With MACE-MPA-0 (machine-learned potential), we obtain for Sn3Ge2Si4C3 in Cm (remark: doubtful: it relaxed to a cell whose proportions differ from the given one's by over 8%) a volume of 18.1 Å³ per atom.
Calculations on monoclinic GaAlO₃ in Cm with SevenNet-l3i5 (machine-learned potential) yield a volume of 10.3 Å³ per atom.
With MACE-MPA-0+D3(BJ) (machine-learned potential), we obtain for monoclinic Mg₂Cd₄SeTe₅ in Cm a volume of 33.4 Å³ per atom.
With r2SCAN, we obtain for orthorhombic SnSiO₄ in Cmmm a volume of 9.8 Å³ per atom.
Calculations on rhombohedral Li₂Pd₃SN₈ in R3̄m with PBE yield a volume of 10.9 Å³ per atom.
Calculations on monoclinic Mg₂AlInP₂O₁₀ in P2₁ with PBEsol yield a volume of 13.3 Å³ per atom.
With PBE+D3(BJ), we obtain for orthorhombic Cs₂TeBr₃Cl₃ in Fmm2 a volume of 34.6 Å³ per atom.
With SevenNet-l3i5 (machine-learned potential), we obtain for cubic cobalt in Fm3̄m a volume of 10.9 Å³ per atom. When it is measured, the volume is 11.17 Å³/atom (diffraction).
Calculations on monoclinic HfZrN₂O in Cm with MACE-MPA-0+D3(BJ) (machine-learned potential) yield a volume of 12.0 Å³ per atom.
With rigid-ion Morse (force field), we obtain for cuprite (cuprous oxide) a volume of 13.0 Å³ per atom. Experimentally, Cu2O (Pn-3m) has a volume of 12.96 Å³/atom (diffraction).
Calculations on cubic zinc selenide with PBEsol yield a volume of 22.3 Å³ per atom. As measured, ZnSe (F-43m) has a volume of 22.55 Å³/atom (diffraction).
Calculations on orthorhombic Mg₃CdH₅F₃ in Amm2 with SevenNet-0 (machine-learned potential) yield a volume of 12.0 Å³ per atom.
With PBEsol, we obtain for rhombohedral Cs₄Au₇Sn₂ in R3̄m a volume of 30.6 Å³ per atom. Experimentally, Cs4Au7Sn2 (R-3m) has a volume of 30.41 Å³/atom (diffraction).
With PBEsol, we obtain for monoclinic SrCa₃O₄ in C2/m a volume of 14.4 Å³ per atom.
With r2SCAN, we obtain for Ga2ScAlO6 in P1 a volume of 10.8 Å³ per atom.
Calculations on cubic BaSr₃S₄ in Pm3̄m with PBE yield a volume of 29.4 Å³ per atom.
Calculations on brookite titanium dioxide with Buckingham (force field) yield a volume of 10.6 Å³ per atom. Experimentally, it has a volume of 10.72 Å³/atom (diffraction).
With PET-OMAD-S+D3(BJ) (machine-learned potential), we obtain for Li9PN2 in R-3m a volume of 12.7 Å³ per atom.
With rev-vdW-DF2, we obtain for monoclinic Mo₂S₃Se in P2₁/m a volume of 18.6 Å³ per atom.
Calculations on rhombohedral CdMg₃S₃Se in R3m with PBEsol yield a volume of 23.9 Å³ per atom.
Calculations on hexagonal TaNbN₂ in P6̄m2 with PET-OMat-S (machine-learned potential) yield a volume of 10.8 Å³ per atom.
With PBE, we obtain for L10 NiZn in P4/mmm a volume of 12.0 Å³ per atom. In experiments on it, the volume is 12.19 Å³/atom (diffraction).
With LDA, we obtain for monoclinic NbWN₂I₂ in Cm a volume of 17.8 Å³ per atom.
Calculations on CuPt-ordered InGaSb₂ in R3m with PBEsol yield a volume of 31.4 Å³ per atom.
With rigid-ion Morse (force field), we obtain for ilmenite magnesium titanate a volume of 10.6 Å³ per atom. As measured, it has a volume of 10.25 Å³/atom (diffraction).
With MACE-MPA-0 (machine-learned potential), we obtain for rhombohedral GaAl₃O₆ in R3 a volume of 9.0 Å³ per atom.
With PET-OMAD-S (machine-learned potential), we obtain for hexagonal HfVN₂ in P6̄m2 a volume of 9.8 Å³ per atom.
Calculations on monoclinic In₄AlSb₅ in Cm with SevenNet-l3i5 (machine-learned potential) yield a volume of 35.2 Å³ per atom.
With revPBE+D3(BJ), we obtain for tetragonal BiOI in P4/nmm a volume of 23.9 Å³ per atom. Measurements on it find a volume of 24.34 Å³/atom (295 K, diffraction).
With rev-vdW-DF2, we obtain for orthorhombic Ge₂PBr in Pmn2₁ a volume of 23.4 Å³ per atom.
Calculations on tetragonal LiSc in P4/mmm with WC yield a volume of 21.5 Å³ per atom.
With PBEsol, we obtain for orthorhombic NaSi₂N₃ in Cmc2₁ a volume of 10.6 Å³ per atom. When NaSi2N3 (Cmc21) is measured, the volume is 10.59 Å³/atom (293 K, diffraction).